Computed values

cubic K₂TeBr₆, uniaxially strained by -1% along [001] by r²SCAN → volume 35 Å³/atom; vs experimental value: unstrained K2TeBr6 (Fm-3m): volume 34.47 Å³/atom (diffraction)